Calculations on triclinic Sr$_3$CuZr$_4$(AsO$_4$)$_8$ in P1, No. 1 with DFT-PBEsol yield an average volume per atom of 14.8 A^3/atom.
Calculations on monoclinic Cu$_{16}$In$_7$VO$_{32}$ in C2, No. 5 with r²SCAN+U yield an average volume per atom of 10.2 A^3/atom.
With DFT (r2SCAN), we obtain for orthorhombic La$_4$Ni$_3$Zn in Pmm2, No. 25 an average volume per atom of 24.0 A^3/atom.
With DFT (r2SCAN), we obtain for Zn(NO3)2 in Pa-3 an average volume per atom of 11.6 A^3/atom.
With hybrid DFT (HSE06), we obtain for AgReO$_4$ scheelite an average volume per atom of 14.9 A^3/atom. Measurements on it find a volume of 14.18 Å³/atom (297 K, diffraction).
With DFT (r2SCAN), we obtain for NaCu4Sb2 in R-3m an average volume per atom of 18.9 A^3/atom.
With r²SCAN+rVV10, we obtain for CsInI2 in P21/c, #14 an average volume per atom of 45.9 A^3/atom.
With r²SCANh, we obtain for cubic CuZn$_7$In$_{16}$O$_{32}$ in P-43m, No. 215 an average volume per atom of 12.6 A^3/atom.